RbLi₂InBr₅Cl (P1), external pressure of 2 GPa | r2SCAN | calculated minimum vertical band gap: 3.648 eV
LaScIn2O6 (R-3), +1.6% uniaxial strain along [11-20], other dimensions held | PBEsol0 | calculated minimum vertical band gap: 5.054 eV
InAl₂PAs₂ (Imm2), external pressure of 2 GPa | TPSSh | calculated minimum vertical band gap: 2.414 eV
Rb₂InLuS₄ (P2/m) | HSE06 | calculated minimum vertical band gap: 2.565 eV
scandium(III) iodide (R-3), biaxial ε∥ = -1.5%, (0001) plane | LDA | calculated minimum vertical band gap: 1.965 eV
BaSeO3 (P21/m) | vdW-DF2 | calculated minimum vertical band gap: 3.553 eV
beta-cristobalite SiO2 (I-42d), +3.6% shear strain between [110] and [001] | r2SCANh | calculated minimum vertical band gap: 7.386 eV [observed: unstrained SiO2 (P42/mnm): optical gap = 8.75 eV (single crystal, 290 K, optical absorption threshold)]
Zn₃Al₂S₅Se (R3), biaxial ε∥ = -0.5%, (0001) plane | HSE06 | calculated minimum vertical band gap: 3.522 eV
In4AlPSb4 (R3m), on the lattice of Ga4AlPSb4 | HISS (remark: doubtful) | calculated minimum vertical band gap: 0.575 eV
AlBN2 (Pmc21), +0.5% biaxial strain in the (001) plane | HSE06 | calculated minimum vertical band gap: 6.010 eV
AlAsSiSe (P3m1), +2% uniaxial strain along [11-20], other dimensions held | HISS+SOC | calculated minimum vertical band gap: 2.537 eV
indium(II) sulfide (R3m), biaxial ε∥ = -1.2%, (0001) plane | HSEsol | calculated minimum vertical band gap: 1.805 eV [observed: unstrained InS (Pnnm): smallest direct gap = 2.44 eV (single crystal, 300 K, optical measurements)]